Computed values

CaBa2F6 (Immm) (with the lattice vectors of Ba2PbF6) was studied in PBEsol (remark: without LO-TO splitting), where its top optical phonon equals 299 cm⁻¹. In experiments on unstrained BN (rhombohedral, ABC stacking, R3m), the highest zone-centre phonon is 1366 cm⁻¹ (powder, Raman spectroscopy). r-BN (R3m) (+2% biaxial strain in the (0001) plane) was studied in r²SCAN+rVV10 (remark: without LO-TO splitting), where its top optical phonon equals 1256 cm⁻¹. When unstrained BeO (bromellite, P63mc) is measured, the highest zone-centre phonon is 1097 cm⁻¹ (Raman). wurtzite beryllia ((10-10) in-plane biaxial strain of +2%, no out-of-plane cell relaxation) was studied in PBEsol (remark: without LO-TO splitting), where its top optical phonon equals 845 cm⁻¹. Within PBEsol, RhLaP (I41md) (-0.8% axial strain in the [110] direction) (remark: without LO-TO splitting) is found to have a top optical phonon of 336 cm⁻¹. RbH2I (Pmmn) (with the lattice vectors of CsH2I) was studied in r²SCAN+D3(BJ) (remark: without LO-TO splitting), where its top optical phonon equals 4339 cm⁻¹. Within rVV10, TiTe2 (R-3m) (remark: without LO-TO splitting) is found to have a top optical phonon of 246 cm⁻¹. Hf2Ti2O (P-3m1) was studied in r2SCAN (remark: without LO-TO splitting), where its top optical phonon equals 451 cm⁻¹. Within Hartree-Fock, BaAg2O2 (I41/amd) (remark: without LO-TO splitting) is found to have a top optical phonon of 497 cm⁻¹. Within PBEsol, SiGe7 (Pmm2) (remark: without LO-TO splitting) is found to have a top optical phonon of 385 cm⁻¹. Within PBEsol, AlGaAs2 (P21/m) (remark: without LO-TO splitting) is found to have a top optical phonon of 355 cm⁻¹. Cs2Na2TiTe4 (C222) was studied in MACE-MPA-0 (machine-learned potential) (remark: without LO-TO splitting), where its top optical phonon equals 284 cm⁻¹. CuYOSe (P4/nmm) was studied in PBEsol (remark: without LO-TO splitting), where its top optical phonon equals 525 cm⁻¹. monoclinic cobalt diarsenide was studied in PBEsol (remark: without LO-TO splitting), where its top optical phonon equals 332 cm⁻¹. MoYN3 (Ama2) (-0.75% (010) biaxial strain) was studied in r2SCAN (remark: without LO-TO splitting), where its top optical phonon equals 935 cm⁻¹. β-magnesium silver antimonide (P4/nmm) (+1.5% (100) biaxial strain) was studied in PBEsol (remark: without LO-TO splitting), where its top optical phonon equals 202 cm⁻¹. Within r²SCAN+D3(BJ), strontium zirconium oxide (SrZrO3) (R-3c) (remark: without LO-TO splitting) is found to have a top optical phonon of 810 cm⁻¹. BiAgF4 (I41/amd) (+0.8% (001) biaxial strain) was studied in CAM-B3LYP (remark: without LO-TO splitting), where its top optical phonon equals 424 cm⁻¹. Within PBEsol, W3Ge (Pm-3n) (with the lattice vectors of Cr3Ge) (remark: without LO-TO splitting) is found to have a top optical phonon of 417 cm⁻¹. Within MACE-MPA-0 (machine-learned potential), Y3CuN2S2 (P-4m2) (remark: without LO-TO splitting) is found to have a top optical phonon of 489 cm⁻¹. Within PBEsol, FrNbN2 (Fd-3m) (remark: without LO-TO splitting) is found to have a top optical phonon of 1062 cm⁻¹. Within PBEsol, TlSrO6I (P312) (remark: without LO-TO splitting) is found to have a top optical phonon of 671 cm⁻¹. Within HSE06, InY3N (Pm-3m) ((001) in-plane biaxial strain of +2.25%, no out-of-plane cell relaxation) (remark: without LO-TO splitting) is found to have a top optical phonon of 400 cm⁻¹. Within PBEsol, AlCuNiTi (F-43m) (-0.5% (001) biaxial strain) (remark: without LO-TO splitting) is found to have a top optical phonon of 317 cm⁻¹. Within r2SCAN, PtK2Se2 (Immm) (shear strain of +1.5% between the [100] and [010] directions) (remark: without LO-TO splitting) is found to have a top optical phonon of 215 cm⁻¹. Within SevenNet-l3i5 (machine-learned potential), RuWNbC (P-6m2) (remark: without LO-TO splitting) is found to have a top optical phonon of 527 cm⁻¹. Within HSE06, Ac2O3 (P-3m1) (at 8 GPa) (remark: without LO-TO splitting) is found to have a top optical phonon of 448 cm⁻¹. Within HSE06, dihafnium sulfide (Hf2S) (P63/mmc) (+1.2% (10-10) biaxial strain) (remark: without LO-TO splitting) is found to have a top optical phonon of 313 cm⁻¹. Ta2Ca3O8 (C2/m) (with the lattice vectors of Ca3V2O8) was studied in r2SCAN (remark: without LO-TO splitting), where its top optical phonon equals 981 cm⁻¹. Within MACE-MPA-0 (machine-learned potential), PbSi7C2Ge6 (Imm2) (remark: without LO-TO splitting) is found to have a top optical phonon of 483 cm⁻¹. Cu2ZrP2 (P-3m1) (on the lattice of Cu2ZrAs2) was studied in LDA (remark: without LO-TO splitting), where its top optical phonon equals 301 cm⁻¹. Within SevenNet-0 (machine-learned potential), PbFeRuZr (F-43m) (remark: without LO-TO splitting) is found to have a top optical phonon of 155 cm⁻¹. Within PBEsol, CaAu2GeS2Se2 (C2) (remark: without LO-TO splitting) is found to have a top optical phonon of 351 cm⁻¹.